Calculated properties

La3GaO (space group P4/mmm)
functional: MACE-MPA-0 (machine-learned potential)
remark: doubtful: it relaxed to a cell whose proportions differ from the given one's by over 8%
compression modulus: 59 GPa

orthorhombic B1 Ga4 Sb5 (space group Imm2)
functional: HSE
computed min. direct gap: 0.665 eV
hole effective mass (harmonic mean over directions): 0.097 m_0

rhombohedral ordered Bi2S1.5Se0.5Te (space group R3m)
functional: DFT-LDA
computed VBM–CBM gap: 0.19 eV

ScSeF (space group P4/nmm)
functional: HSE
computed VBM–CBM gap: 1.41 eV

monoclinic Hf1 S1 Se5 Zr2 (space group Cm)
functional: SCAN
remark: doubtful: it includes the strain energy of another functional's geometry
mixing enthalpy with respect to P31m Zr3SSe5 and P31m Hf3SSe5: 0.315 meV atom⁻¹

tetragonal niobium monoarsenide (space group I41md), +2.4% biaxial strain in the (100) plane
functional: r²SCAN
unit-cell edge length c: 12.07 angstrom
ρ: 7.710 g/cm³
⟨dNN⟩: 2.645 angstrom
minimum first-shell coordination distance d_min of As: 2.642 angstrom
largest As–ligand distance in the first coordination shell: 2.665 angstrom
strain component in the direction normal to (100): -2.043 %
experimental value: unstrained NbAs (I41md): a = 3.452, c = 11.68 Å (diffraction); unstrained NbAs (tetragonal, I41md): density = 7.93 g/cm³

Hg2Br3I (space group Cm), at 1 GPa
functional: HSE06+D3
a-axis lattice constant: 7.059 angstrom
unit-cell edge length b: 4.494 angstrom
unit-cell edge length c: 12.57 angstrom
ρ: 6.396 g/cm³
⟨dNN⟩: 2.509 angstrom
minimum first-shell coordination distance d_min of Hg: 2.476 angstrom

monoclinic Au5 Rh3 Ta4 (space group Cm)
functional: r²SCAN
volume per atom: 16.4 Å³/atom

rhombohedral C2 Hf1 Si1 (space group R3m)
functional: DFT-LDA
volume per atom: 12.7 Å³/atom

orthorhombic C2 Co1 Y1 (space group Amm2)
functional: r²SCAN
ρ: 5.980 g/cm³
⟨dNN⟩: 1.827 angstrom
a-axis lattice constant: 3.582 angstrom
unit-cell edge length b: 4.473 angstrom
unit-cell edge length c: 5.957 angstrom
⟨d⟩ from the Co site to its 4 NNs: 1.943 angstrom
experimental value: a = 3.54, b = 4.52, c = 6.03 Å (on the paper's own axes)

Mg5ZnS2Te4 (space group P3m1), +2.4% biaxial strain in the (0001) plane, other dimensions held
functional: HSE
remark: without LO-TO splitting
highest phonon wavenumber at q = 0 (without LO–TO splitting): 361 cm⁻¹

KAgPo (space group P4/nmm)
functional: rSCAN
hole effective mass (harmonic mean over directions): 0.201 m_0

triclinic Br5 Cl1 In1 Li2 Rb1 (space group P1), at 4 GPa
functional: HSE
computed VBM–CBM gap: 4.38 eV

monoclinic Ca2 Ga1 Li3 (space group Cm), on the lattice of Ca2Au3Ga
functional: HSE
density of states N(E) averaged over approximately EF ± 0.2 eV: 0.480 states/eV per atom

orthorhombic Ag1 La1 Pt2 Zn2 (space group Cccm)
functional: r²SCAN
volume per atom: 18.5 Å³/atom

Mg4ZnS2SeTe2 (space group Cm)
functional: PET-OMat-S (machine-learned potential)
polycrystalline shear modulus in the Voigt-Reuss-Hill approximation: 17.80 GPa
E_VRH: 46.99 GPa
ω_max(Γ) of the simulation cell: 342.3 cm⁻¹
mixing enthalpy with respect to Cm Zn5S2SeTe2 and Cm Mg5S2SeTe2: 24.00 meV atom⁻¹
ν (Hill average): 0.320
longitudinal sound speed in the polycrystalline material: 4.430 km s⁻¹